Computed values

As measured, LiCu2Ge (Fm-3m) has a = 5.892 Å (diffraction). Within RPBE, LiCu2Ge in Fm-3m is found to have a lattice parameter along the a axis of 5.9798 angstrom.
Within DD-RSH-CAM, K_Ga in monoclinic gallia (at the 4i position with 6 O nearest neighbours at 2.00 Å on average) (remark: a lower state may be missing; a further charge may be stable) is found to have a lower limit of the stable charge states of -2 e.